DFT results

In the lab, GeTe (Fm-3m) shows a volume of 27.27 Å³/atom (diffraction). rhombohedral germanium monotelluride was studied in r2SCAN+rVV10, where its volume equals 27.2 A^3/atom.